## ScRhLi2O4 [P-3m1], at 5 gigapascals
PBEsol results
unit-cell parameter a: 3.125 Å
lattice constant c: 10.95 Å
calculated density: 4.047 g/cm³
nearest-neighbor distance averaged over all atoms: 1.819 Å
shortest bond length from O to its first coordination sphere: 1.736 Å
first-shell O bond distance (max.): 1.740 Å

## LaYAl2O6 [P4/mmm], at 1.5 GPa
r2SCAN results
unit-cell parameter a: 3.725 Å
lattice constant c: 7.449 Å
calculated density: 6.069 g/cm³
nearest-neighbor distance averaged over all atoms: 2.005 Å

## WReO6 [P4/mmm]
PBE results
unit-cell parameter a: 3.813 Å
lattice constant c: 7.631 Å
calculated density: 6.973 g/cm³
nearest-neighbor distance averaged over all atoms: 1.899 Å
first-shell Re bond distance (max.): 1.907 Å

## BaTiO3 [Amm2], +1.5% uniaxial strain along [001]
PBEsol results
unit-cell parameter a: 3.939 Å
b: 5.694 Å
lattice constant c: 5.792 Å
calculated density: 5.961 g/cm³
nearest-neighbor distance averaged over all atoms: 2.066 Å
shortest bond length from O to its first coordination sphere: 1.856 Å
lab value: BaTiO3 (Amm2): a = 3.99, b = 5.669, c = 5.682 Å (diffraction, on the paper's own axes); unstrained BaTiO3 (phase not stated): density 6.02 g/cm³ (with 0.45 wt% Fe2O3)

## Li2Ni5Ga3 [Cmcm]
PBE results
unit-cell parameter a: 4.122 Å
b: 12.09 Å
lattice constant c: 10.37 Å

## anatase TiO2 [I41/amd], +1% (001) biaxial strain
PBEsol results
unit-cell parameter a: 3.817 Å
lattice constant c: 9.422 Å
calculated density: 3.865 g/cm³
nearest-neighbor distance averaged over all atoms: 1.946 Å
shortest bond length from Ti to its first coordination sphere: 1.946 Å
first-shell Ti bond distance (max.): 1.975 Å
lab value: unstrained TiO2 (anatase, I41/amd): a = 3.784, c = 9.514 Å, density 3.9 g/cm³ (specific gravity)

## VAgO2F2 [P21/m]
PBE+U results
unit-cell parameter a: 6.892 Å
b: 3.596 Å
lattice constant c: 7.245 Å
conventional-cell β: 110.3 °

## wolframite-type MgWO4 [P2/c]
PBEsol results
unit-cell parameter a: 4.689 Å
b: 5.682 Å
lattice constant c: 4.933 Å
calculated density: 6.877 g/cm³
nearest-neighbor distance averaged over all atoms: 1.882 Å
conventional-cell β: 90.58 °
lab value: a = 4.689, b = 5.675, c = 4.928 Å (wolframite, powder x-ray diffraction, on the paper's own axes), density 6.89 g/cm³

## Ti2HfBa3O9 [Amm2]
r2SCAN results
unit-cell parameter a: 12.04 Å
b: 5.801 Å
lattice constant c: 5.830 Å
calculated density: 6.768 g/cm³
nearest-neighbor distance averaged over all atoms: 2.108 Å

## MoO3, ultrathin sheet, +1% in-plane uniaxial strain perpendicular to the shortest lattice vector
PBE results
unit-cell parameter a: 3.675 Å
b: 3.969 Å
nearest-neighbor distance averaged over all atoms: 1.765 Å
distance between the outermost atomic planes: 6.361 Å
shortest bond length from Mo to its first coordination sphere: 1.680 Å
in-plane lateral strain: -0.126 %

## WBa3S6 [Fm-3m], at 1.5 gigapascals
r2SCAN results
unit-cell parameter a: 10.42 Å
calculated density: 4.628 g/cm³
nearest-neighbor distance averaged over all atoms: 2.671 Å
shortest bond length from Ba to its first coordination sphere: 2.857 Å
first-shell Ba bond distance (max.): 3.692 Å
relative change in volume ΔV/V0: -2.637 %

## In2Sc3YN6 [Cm], uniaxial strain ∥ [100]: -1.5%
PBE results
unit-cell parameter a: 14.18 Å
b: 3.316 Å
lattice constant c: 6.544 Å
calculated density: 5.939 g/cm³
nearest-neighbor distance averaged over all atoms: 2.246 Å
shortest bond length from In to its first coordination sphere: 2.266 Å